DFT results

NiAs-type magnesium telluride in P6_3/mmc, no. 194, [1-100] axis strained uniaxially by -0.5% by r2SCAN → calculated electronic band gap 1.37 eV [observed: unstrained MgTe (phase not stated): band gap 3.5 eV (approximate)]
ZnGa2SeTe3 in P1, P1 order with 50% unlike pairs by M08-HX → calculated electronic band gap 4.37 eV
BaAl2ZrO6 in R32, no. 155 by WC → calculated electronic band gap 3.08 eV
C4H7BrINSe2 in Cc, on the lattice of C4H7BrINS2 by HSE06 → calculated electronic band gap 3.38 eV
silver tetrathiophosphate in Pmn2_1, no. 31, [010] axis strained uniaxially by -2.4% by GLLB-SC → calculated electronic band gap 2.30 eV [observed: unstrained Ag3PS4 (Pmn21): band gap 2.43 eV (powder, diffuse reflectance)]
ditantalum carbide in I4/mcm, no. 140 by HSE06 → calculated electronic band gap 0.00 eV [observed: Ta2C (hexagonal L'3 type, P63/mmc): band gap 0 eV (a metal, no gap)]
CsCl-type TiRu by HSEsol → calculated electronic band gap 0.00 eV [observed: band gap 0 eV (B2, a metal, no gap)]
ordered Al0.25In0.5Ga0.25P0.75Sb0.25 in Pm, no. 6 by HSE06 → calculated electronic band gap 1.11 eV